{"compound": "layered perovskite Li2La2Ti3O10", "system": "P = 12 GPa", "method": "PET-OMAD-S+D3(BJ) (machine-learned potential)", "volume [Å3/atom]": 10.1}
{"compound": "CSi9", "space_group": "Cm", "system": "-1.2% uniaxial strain along [001]", "method": "Tersoff (force field)", "volume [Å3/atom]": 17.4}
{"compound": "NaAgO", "space_group": "Pnma, No. 62", "system": "P = 8 GPa", "method": "r2SCAN", "volume [Å3/atom]": 12.8, "observed": "NaAgO (I-4m2) at ambient pressure: volume = 17.37 Å³/atom (diffraction)"}
{"compound": "Sb", "space_group": "Pm-3m, No. 221", "system": "P = 2 GPa", "method": "PBE", "volume [Å3/atom]": 28.9, "observed": "Sb (Pm-3m) at ambient pressure: volume = 31.55 Å³/atom (diffraction)"}
{"compound": "MgGeN2", "space_group": "R3m, No. 160", "system": "-1.6% equibiaxial strain in (0001)", "method": "MACE-MPA-0+D3(BJ) (machine-learned potential)", "volume [Å3/atom]": 11.9}
{"compound": "Ni2GaSn3", "space_group": "Fd-3m, No. 227", "method": "PBE", "volume [Å3/atom]": 18.8}
{"compound": "HgZnBiI", "space_group": "P3m1, No. 156", "method": "PBE+D3(BJ)", "volume [Å3/atom]": 35.4}
{"compound": "Au2PdSn", "space_group": "P-6m2, No. 187", "method": "PBEsol", "volume [Å3/atom]": 20.2}